First-principles data

- TmBi2O4Br [No. 123], (001)-plane biaxial strain: +1.5%: MACE-MPA-0 (machine-learned potential) strain-induced change in total energy 5.342 meV atom⁻¹, half-trace of the in-plane stress tensor (compression negative) 3.212 GPa
- MoZnAl2 [No. 139]: BEEF-vdW cell volume per atom 15.0 Å³ per atom
- YNi4Ge [No. 65]: DFT-PBEsol cell volume per atom 13.5 Å³ per atom
- Sn2TeSe4S2 [C2]: PBEsol+D3(BJ) enthalpy of formation -0.31 eV per atom
- ScInW2N6 [No. 6], (100)-plane biaxial strain: -1%: HSEsol theoretical Eg^dir 2.541 eV, strain-induced change in total energy 2.058 meV atom⁻¹, half-trace of the in-plane stress tensor (compression negative) -2.373 GPa
- Ge5Si3 [Cm], +1% biaxial strain in the (010) plane: GFN1-xTB (tight binding) strain-induced change in total energy 2.065 meV atom⁻¹, half-trace of the in-plane stress tensor (compression negative) 1.397 GPa
- Rb2TlCO3F [No. 11]: DFT (LDA) (remark: doubtful) hole effective mass (harmonic mean over directions) 4.180 mₑ
- NiW3B4 [No. 8], sheared by +1.8% between the [100] and [010] axes: MGGAC theoretical band gap Eg 0.00 eV
- MoW3 [No. 71], (010)-plane biaxial strain: -1%: DFT-r2SCAN density of states N(E) averaged over approximately EF ± 0.2 eV 0.441 states/eV per atom, average Fermi velocity 7.687 10⁵ m/s, strain-induced change in total energy 5.758 meV atom⁻¹, half-trace of the in-plane stress tensor (compression negative) -5.845 GPa
- In2GaAlP4 [No. 8], -3.6% equibiaxial strain in (100), other strain components zero: DFT-PBEsol (remark: doubtful) mean clamped-ion dielectric constant 9.906, directionally averaged long-wavelength refractive index 3.147
- LaScO3 [P63/mmc]: DFT-PBEsol cell volume per atom 14.8 Å³ per atom [expt.: LaScO3 (Pnma): volume 13.31 Å³/atom (diffraction)]
- AgCu2 [I4/mcm]: HISS theoretical band gap Eg 0.00 eV